First-principles data

According to SevenNet-l3i5 (machine-learned potential), TiIrO4 (I-4m2, #119) has a cell volume per atom of 12.3 A^3/atom.

According to MACE-MPA-0 (machine-learned potential), the (100) surface plane of Ti2V2CN (C2/m, #12) (slab thickness = 6.8 Å) has an E_surf of 2.43 J m⁻².

According to SevenNet-0 (machine-learned potential), an O-on-N substitution (site 1 of 2) in beta-silicon nitride (P63/m, #176) (1/16 substitution) has an energy of substitution of -1.28 eV.

According to MACE-MPA-0 (machine-learned potential), a C-on-Ge substitution (site 1 of 2) in SnGeTe2 (R3m, #160) (1/8 substitution) has an energy of substitution of 4.05 eV.

In the lab, bulk BAs (F-43m) shows a smallest direct gap of 4.12 eV (298 K, ellipsometry). At the HSE06@PBE level, a sheet of boron arsenide (BAs) (P-6m2, #187) (1-layer slab) shows a calculated lowest direct bandgap of 1.186 eV.

At the r2SCAN meta-GGA level, a Ge-on-P substitution in Ga4N3P (P3m1, #156) (1/4 substitution) (remark: doubtful: it includes the strain energy of another functional's geometry) shows an energy of substitution of 1.32 eV.

According to MACE-MPA-0 (machine-learned potential), ZnSiN2 (P3m1) (remark: without LO-TO splitting) has an ω_max(Γ) of 963 cm-1.

At the DFT (PBEsol) level, a N-on-O substitution (site 2 of 3) in HfSi3O8 (C2/m, #12) (N doping level: 12.5%) shows an a of 8.389 Å, a b lattice parameter of 5.938 Å, a unit-cell parameter c of 4.346 Å, an average distance from the dopant site to its 2 nearest neighbors of 1.774 Å and a change in average atomic volume of 1.142 %.

According to r2SCAN+rVV10, a sheet of NbMoS4 (Cm, #8) (thickness of 3 layers) has a mean density of states in a window of roughly ±0.2 eV centred on E_F of 0.477 states/eV per atom.

Experimentally, SiO2 (phase not stated) has a formation enthalpy of -909 kJ/mol, or -3.14 eV/atom (from combustion enthalpy of the element). At the r2SCAN meta-GGA level, SiO2 (P6222) (remark: doubtful: it includes the strain energy of another functional's geometry) shows a ΔH_f of -3.04 eV per atom.

According to B3LYP, a neutral vacant Cd site in MgCd2O3 (P-3m1, #164) (cell size N_atoms = 24) has a calculated largest energy gap near the Fermi level of 1.384 eV, a calculated HOMO-LUMO energy gap ΔE_HL of 0.000 eV, a total spin magnetic moment of the cell of 2 μB and a highest spin moment of any atom of 0.342 μB.

Measurements on WC (P-6m2) find a volume of 10.38 Å³/atom (300 K, diffraction). At the DFT (PBE) level, tungsten carbide (WC) (P63/mmc, #194) shows a cell volume per atom of 10.6 A^3/atom.

At the PET-OMAD-S (machine-learned potential) level, the (010) surface plane of InGa3AlAs5 (Cm, #8) (slab thickness = 6.2 Å) shows an E_surf of 0.65 J m⁻².

According to r2SCAN+D3(BJ), Nb2W2SSe7 (Pm, #6) has a calculated bandgap energy of 0.00 eV.

According to DFT (PBEsol), Ga2AlSbAs2 (Cm, #8) has an enthalpy of mixing ΔH_mix from the Cm end members Ga2AlSb3 and Ga2AlAs3 of 17.46 meV per atom.

According to DFT-LDA, the (100) surface plane of orthorhombic MnCoSi (Pnma, #62) (slab thickness = 11.4 Å) has a mean density of states in a window of roughly ±0.2 eV centred on E_F of 0.793 states/eV per atom, a degree of spin polarisation around E_F of -18.89 % and a highest spin moment of any atom of 3.697 μB.

According to DFT (PBEsol), a neutral vacant W site in cubic tungsten trioxide (cell size N_atoms = 32) has a total spin magnetic moment of the cell of 6 μB and a highest spin moment of any atom of 0.718 μB.

At the LDA+SOC level, a sheet of titanium diselenide (TiSe2) shows a mean density of states in a window of roughly ±0.4 eV centred on E_F of 0.389 states/eV per atom.

At the DFT-LDA level, a sheet of 1T-hafnium disulfide (thickness of 5 layers) shows an E_vac − E_CBM of 5.55 eV.

At the DFT (PBE) level, the (11-20) surface of GeMg2Se3 (P-3m1) (7.9 Å film) shows an E_vac − E_CBM of 3.64 eV.

At the GFN1-xTB (tight binding) level, GeSi3 (C2/m, #12) shows a cell volume per atom of 22.5 A^3/atom.

According to r2SCAN meta-GGA, a (11-20) film of HfAl (about 8 Å thick, with Lu for the outermost Al) has an electron work function of 3.09 eV.

At the LAK level, Ta2Nb2AsP3 (Pmm2, #25) shows a mean density of states in a window of roughly ±0.4 eV centred on E_F of 0.177 states/eV per atom.

According to AM05, the (11-20) surface plane of Cd4S3Se (P3m1, #156) (slab thickness = 10.6 Å) (remark: doubtful: it includes the strain energy of another functional's geometry) has an E_surf of 0.32 J m⁻².